First-principles data

Within HSEsol, FeLuNO in P4/mmm is found to have a G_Hill of 98.10 GPa, a polycrystalline Young's modulus (Hill) of 250.0 GPa, a C11 of 295.7 GPa, a C12 of 88.51 GPa, a C13 of 113.5 GPa and a C33 of 493.8 GPa.
Pt2MoS6 in C2/m was studied in HSE06 (remark: doubtful: it includes the strain energy of another functional's geometry), where its formation energy per atom equals -0.41 eV/atom.
Within SG4, B4VW in Pmma is found to have a density of states N(E) averaged over approximately EF ± 0.4 eV of 0.450 states/eV per atom.
C16H24B2P2 in P-1 (2 GPa) was studied in rVV10, where its cell volume per atom equals 8.3 Å³ per atom. Experiment gives C16H24B2P2 (P-1) at ambient pressure a volume of 9.55 Å³/atom (99 K, diffraction).
Within r²SCAN, MoPd2Ti3 in P-3m1 (8 GPa) is found to have a volumetric change of -4.088 %.
cubic perovskite F3NiTl was studied in PBEsol+U, where its harmonic average of the effective mass of holes over crystal directions equals 1.602 m₀ and its largest single-site spin moment (m_max) equals 1.764 Bohr magnetons.
Within LDA, AlIrMgRh in F-43m ((001) plane strained biaxially by +3%, remaining dimensions unchanged) is found to have a calculated band gap Eg of 0.00 eV.
Al2Mg3O8Si in Cm was studied in HLE16, where its calculated minimum direct band gap equals 5.001 eV.
beta-oxygen was studied in r²SCAN, where its largest single-site spin moment (m_max) equals 0.598 Bohr magnetons.
CSe2 in P42/mnm (at 6 GPa) was studied in r2SCAN+D3(BJ) (remark: doubtful), where its harmonic average of the effective mass of holes over crystal directions equals 0.434 m₀.
Hg3MgS4 in R3m ((0001) plane strained biaxially by +2.4%, remaining dimensions unchanged) was studied in BLYP+D3(BJ) (remark: doubtful: the gap is so narrow that the bands may be crossed or inverted), where its calculated minimum direct band gap equals 0.118 eV.
Ge2O6Ti in P-31m (fixed ZrGe2O6 cell) was studied in TPSS, where its me* equals 1.42 m₀.
Within r²SCAN, MgS5SeZn5 in P3m1 is found to have a harmonic average of the effective mass of holes over crystal directions of 0.467 m₀.
Mo3SSe7Ti in Cm (2 GPa) was studied in GFN1-xTB (tight binding), where its cell volume per atom equals 19.0 Å³ per atom.
Within rVV10, Lu2O5Se in Aem2 is found to have a cell volume per atom of 14.1 Å³ per atom.
Al4P3As in R3m was studied in r2SCAN+D3(BJ) (remark: doubtful: it includes the strain energy of another functional's geometry), where its formation energy per atom equals -0.69 eV/atom.
Within HSE06+D3(BJ), As4MgS8 in P-1 is found to have a calculated band gap Eg of 0.00 eV.
Within r²SCAN, tellurium dioxide in Ima2 is found to have a lattice parameter a of 6.877 angstrom, a unit-cell parameter b of 13.07 angstrom, a c-axis length of 4.473 angstrom, a D_calc of 5.273 g/cm³, a mean nearest-neighbour distance of 1.882 angstrom and a shortest center-to-vertex distance in the O coordination polyhedron of 1.857 angstrom. Experiment gives TeO2 (P41212) a density of 5.9 g/cm³.
Within SevenNet-l3i5 (machine-learned potential), CdGeRb2 in Cmcm is found to have a formation energy per atom of -0.12 eV/atom.
CuNi6Pt in P4/mmm was studied in LDA, where its density of states N(E) averaged over approximately EF ± 0.2 eV equals 1.523 states/eV per atom, its spin polarization near the Fermi level equals -63.27 % and its largest single-site spin moment (m_max) equals 0.556 Bohr magnetons.
Within r²SCAN, Cu3Au-type MnPt3 (up-up-down-down magnetic structure) is found to have a largest single-site spin moment (m_max) of 4.146 Bohr magnetons. When MnPt3 (Cu3Au type, Pm-3m) is measured, the ordered moment is 3.6 μB (for Mn, 77 K, neutron diffraction and magnetization).
CdMg4SeTe4 in Imm2 was studied in SevenNet-l3i5 (machine-learned potential), where its formation energy per atom equals -0.84 eV/atom.
CdSnSTe in Cm was studied in PET-OMat-S (machine-learned potential), where its cell volume per atom equals 27.9 Å³ per atom.
Within rVV10, Ca2CrO3Cl in P4/nmm is found to have a Poisson's ratio (Hill) of 0.250.
C3NV2Zr2 in R-3m (fixed Ti2V2C3N cell) was studied in optB88-vdW, where its density of states N(E) averaged over approximately EF ± 0.2 eV equals 0.396 states/eV per atom.
Within SevenNet-l3i5 (machine-learned potential), AgAuSr in C2/m is found to have a cell volume per atom of 26.0 Å³ per atom.
Within HSE12s, C5Ti2WZr2 in R-3m (4 GPa) is found to have a calculated band gap Eg of 0.00 eV.
Within r2SCAN+rVV10, Cl3H4NPb in R3 is found to have a me* of 0.52 m₀.
Tl4RuO4 in C2/m was studied in rSCAN, where its net spin moment equals 0.22 Bohr magnetons per atom.
Within v2-sregTM, AgNi2VS4 in P-42m is found to have a net spin moment of 0.24 Bohr magnetons per atom.
CuNb5 in P4/mmm was studied in HSE06, where its density of states N(E) averaged over approximately EF ± 0.2 eV equals 0.834 states/eV per atom.
Within HSE06, AlO6RuSr2 in Fm-3m (remark: not the ground state) is found to have a lattice parameter a of 7.686 angstrom, a D_calc of 5.840 g/cm³, a mean nearest-neighbour distance of 2.073 angstrom, a shortest center-to-vertex distance in the Al coordination polyhedron of 1.908 angstrom and a largest Al–ligand distance in the first coordination shell of 1.908 angstrom.